Simulation summary

hexagonal CoN₄Sc₂Si (No. 187); GGA-PBEsol; magnetic moment 0.2 μ_B/atom
tetragonal CoPd₃ (No. 123), at 16 gigapascals; DFT-LDA; magnetic moment 0.7 μ_B/atom; vs observed: CoPd3 (alloy, Fm-3m) at ambient pressure: saturation moment per atom 0.85 μB (magnetic induction)
CGaTi₂ MAX phase; GGA-PBEsol; formation energy per atom -0.8 eV atom⁻¹
KBiSn2O6 (P4/mmm); GGA-PBEsol; calculated Eg 1.6 eV